Computed values

Formula; Symmetry; System; Functional; Remark; Result; experiment
HgTeWO6; P-42_1m; -; PET-OMAD-S (machine-learned potential); -; volume per atom 14.2 Å^3/atom; -
FeAl2O4; I4_1/amd; gold atom occupying an iron lattice site (Au_{Fe}), on 1 of 4 sublattice sites; DFT-PBEsol; -; substitutional energy 2.61 eV; -
BN; Fmm2; 2D sheet, 2L; rev-vdW-DF2; -; cleavage energy 0.37 J/m²; -
Mn3Ir(0001) surface; P6_3/mmc; 4.0-Å-thick slab; DFT-PBE; doubtful: it includes the strain energy of another functional's geometry; surface energy σ 2.62 J/m²; -
CaCrO4; I4_1/amd; neutral calcium vacancy (V_{Ca}), 36-atom supercell, elemental reference states; DFT-PBE; -; formation energy E_f 10.86 eV; -
Ca2SnO4; Pbam; -; DFT (LDA); -; volume per atom 12.6 Å^3/atom; volume 13.02 Å³/atom (diffraction)
GeBiInTe4; R3m; 2D sheet, 1 ML; rVV10; -; cleavage energy 0.43 J/m²; -
TiP; P6_3/mmc; neutral phosphorus vacancy (V_{P}) (site 2 of 2), cell size N_atoms = 32; DFT-PBE; -; near-Fermi-level density of states (DOS, window half-width ≈ 0.4 eV) 0.542 states/eV per atom; -
Li8In4AlGaAs2; C2/m; -; DFT-PBEsol; doubtful: the cell and its end members may not have kept one structure; mixing energy relative to Li4In2GaAs and Li4In2AlAs in the R-3m structure 0.729 meV atom⁻¹; -
WP; P-6m2; -; AM05; -; calculated VBM–CBM gap 0.00 eV; WP (B31, Pnma): band gap 0 eV (a metal, no gap)
InAl6P7; Cm; -; DFT-PBEsol; -; "cell parameter a 6.769 angstrom; cell parameter along the b axis 3.908 angstrom; length of lattice vector c 22.47 angstrom"; -
BaSrNiWO6; F-43m; -; PET-OMat-S (machine-learned potential); doubtful: the cell and its end members may not have kept one structure; mixing energy relative to Ba2NiWO6 and Sr2NiWO6 in the Fm-3m structure 7.083 meV atom⁻¹; -
ScSnSe2I; I-4m2; aluminum atom occupying a tin lattice site (Al_{Sn}), on 1 of 5 sublattice sites; DFT-PBE; -; "cell parameter a 4.455 angstrom; length of lattice vector c 16.62 angstrom; average nearest-neighbor distance at the 6-coordinate dopant site 2.780 angstrom; relative variation of the volume per atom -3.633 %"; -
Ir2PtNiSi4; Pm; neutral Si vacancy (site 3 of 4), 32-atom cell; DFT-PBE; -; near-Fermi-level density of states (DOS, window half-width ≈ 0.4 eV) 0.302 states/eV per atom; -
La2YScO6; Amm2; -; DFT-PBEsol; -; "cell parameter a 3.752 angstrom; cell parameter along the b axis 9.263 angstrom; length of lattice vector c 8.475 angstrom"; -
AlCl3; C2/m; 2D sheet, 3L; PBE+D3(BJ); -; cleavage energy 0.19 J/m²; -
Pt3Se5S; R3; 2D sheet, 3L; DFT (LDA); doubtful; E_vac − EF 5.17 eV; -
CaZrCo4Si4(0 1 0) surface; C2/m; 3.8-Å-thick slab; PW91; doubtful: it includes the strain energy of another functional's geometry; surface energy σ 2.10 J/m²; -
Mg2Ge3O8; -; (100) slab, around 10 Å in thickness, indices relative to the ordered structure's axes, outermost Mg exchanged for Sn; LAK; -; electron affinity χ 2.35 eV; -
CuInTe2(11-20) surface; P3m1; 8.8-Å-thick slab; DFT-PBE; -; calculated VBM–CBM gap 0.27 eV; bulk CuInTe2 (chalcopyrite, I-42d): band gap 0.95 eV (298 K)
AlBNSb(11-20) surface; P3m1; 5.1-Å-thick slab; r²SCAN+rVV10; doubtful: it includes the strain energy of another functional's geometry; surface energy σ 0.62 J/m²; -
Rb2GeS3; C2/m; bromine atom occupying a sulfur lattice site (Br_{S}) (site 1 of 3), doped with 16.7% bromine; PBE+D3; -; "total magnetic moment per cell 1 μB; largest single-site spin moment (m_max) 0.335 μB"; -
HfSnGe2O8; C222; -; DFT-PBE; -; average distance from Hf to its 6 nearest neighbors 2.061 angstrom; -
Ga3As2Sb(1 0 0) surface; I-4m2; 8.2-Å-thick slab; DFT-PBEsol; -; "average nearest-neighbor distance 2.487 angstrom; slab thickness between the outermost nuclei 6.807 angstrom; shortest interatomic distance 2.435 angstrom"; -
CrWN2; Pmm2; tantalum atom occupying a tungsten lattice site (Ta_{W}), doped with 25% tantalum; DFT-PBEsol; -; near-Fermi-level density of states (DOS, window half-width ≈ 0.4 eV) 0.583 states/eV per atom; -
Cd2MgS3(11-20) surface; P3m1; 6.1-Å-thick slab; TPSS; -; ionization energy 5.99 eV; -
rock-salt LaAs; Fm-3m; (001) surface, 15.5 Å film; DFT-PBE; -; E_vac − EF 3.70 eV; -
Cd2Zn3S4Se(11-20) surface; R3m; 4.0-Å-thick slab; DFT-r2SCAN; -; electron affinity χ 3.44 eV; -
Hg3Zn2SeTe4(0 1 0) surface; Cm; 4.5-Å-thick slab; DFT (LDA); -; ionization energy 5.42 eV; -
Ni3RhCu2Al2; Fmm2; -; PET-OMat-S (machine-learned potential); -; volume per atom 12.2 Å^3/atom; -
ScTiN2; P4/mmm; -; vdW-DF-cx; -; near-Fermi-level density of states (DOS, window half-width ≈ 0.4 eV) 0.290 states/eV per atom; -
TiZrO4; Pc; -; PBEsol0; -; calculated VBM–CBM gap 5.23 eV; TiZrO4 (alloy, Pbcn): band gap 3.65 eV (diffuse reflectance at room temperature)